First-principles data

Crystal, Space group, System, experiment, Theory, Remark, Result
TaSi2(001) slab, "I4/mmm, No. 139", 12.2 Å film, "bulk TaSi2 (P6222): band gap 0 eV (a metal, no gap)", RPBE, -, theoretical bandgap 0.00 eV
RhCuAl4, "I422, No. 97", "Mn_Cu, 1 in 4", -, DFT-PBEsol, doubtful, total magnetization of the cell 1.728 Bohr magnetons
InGaSe2, P3m1, "Ge substituting for Ga (site 4 of 4), 8.33% Ge", -, PBE+D3(BJ), -, unit-cell edge length a 3.908 Å; unit cell dimension c 32.71 Å; average distance from the dopant site to its 4 nearest neighbors 2.588 Å; relative change in mean atomic volume 0.335 %
MgCd2Ag3, "P-3m1, No. 164", -, -, DFT-PBEsol, doubtful: it includes the strain energy of another functional's geometry, formation energy referenced to the Pm-3m phases of MgAg and CdAg -16.19 meV atom⁻¹
AuTl2(101) slab, "I4/mcm, No. 140", 9.1 Å film, -, DFT-PBE, -, work function 3.61 eV
Sr2SnS4, "Ama2, No. 40", "neutral Va_Sr (6-fold site), 28-atom cell", -, DFT-PBE, -, mean outward NN displacement Δr around the defect 0.269 Å; largest displacement of a host atom 0.690 Å
Ge7C, "P-43m, No. 215", -, -, PET-OMat-S (machine-learned potential), -, bulk elastic modulus 70 GPa
CeSn3, -, "(111) surface slab, about 8 Å thick, with La for the outermost Ce", -, DFT-PBE, -, work function 3.77 eV
VO2(B), C2/m, "(001) surface, 12.3 Å film", -, revPBE, -, net magnetization 0.33 μB/atom
SnGe2SiO8, P2, -, -, DFT-PBE, doubtful, harmonic mean of the directional hole effective masses 2.071 m_0
MgZnO2(11-20) slab, "P3m1, No. 156", 6.6 Å film, -, PBE0@PBE, -, VBM depth below vacuum 7.69 eV
AuCu3Sn4, "C2/m, No. 12", "Li_Au, 1 in 4", -, PET-OMat-S (machine-learned potential), -, energy of substitution 0.27 eV
MnFeAl2Sn2(001) slab, "P-4m2, No. 115", 17.9 Å film, -, DFT-PBEsol, -, average nearest-neighbor distance 2.555 Å; slab thickness d between the centres of the outermost atoms 15.84 Å; closest atom–atom distance 2.429 Å
Mg4Al3InP4O20, "P1, No. 1", -, -, DFT-PBEsol, -, highest Γ-point phonon frequency of the simulation cell 1135 1/cm
W3Si4Ge2, "Fmm2, No. 42", -, -, SevenNet-l3i5 (machine-learned potential), -, isotropic aggregate VS 3.026 km/s; θD from the mean sound velocity 415.5 K
PtCuAl4, "I422, No. 97", "Fe_Al, 1 in 16", -, RPBE, doubtful: it includes the strain energy of another functional's geometry, energy of substitution 0.90 eV
TiCrP, "P-62m, No. 189", -, "a = 6.4, c = 3.29 Å (diffraction)", DFT-r2SCAN, -, unit-cell edge length a 6.380 Å; unit cell dimension c 3.231 Å
TiSnS4, "P2/m, No. 10", "2D slab, 1 layer", -, DFT-PBE, doubtful, work function 6.29 eV
NaFeO2(11-20) slab, "R-3m, No. 166", 5.7 Å film, -, RPBE, -, work function 3.00 eV
Ba2HF3(11-20) slab, "R3m, No. 160", 6.6 Å film, -, DFT-PBEsol, -, slab thickness d between the centres of the outermost atoms 4.523 Å; closest atom–atom distance 2.561 Å
C49 TiSi2(001) slab, "Cmcm, No. 63", 8.9 Å film, -, DFT-PBEsol, -, mean density of states in a window of roughly ±0.2 eV centred on EF 0.361 states/eV per atom
Pb2SnSe3, P-3m1, "(11-20) surface, 10.7 Å film", "Pb2SnSe3 (alloy, Fm-3m): band gap 0.1 eV (film, doped, 2 K, infrared Landau-level magneto-spectroscopy)", RPBE, -, theoretical bandgap 0.00 eV
HgZn4Te5, I-4, "Cd substituting for Hg, 1 in 4", -, DFT-PBEsol, -, energy of substitution -0.47 eV
L10 NiFe(110) slab, -, 8.7 Å film, -, DFT-r2SCAN, -, net magnetization 1.77 μB/atom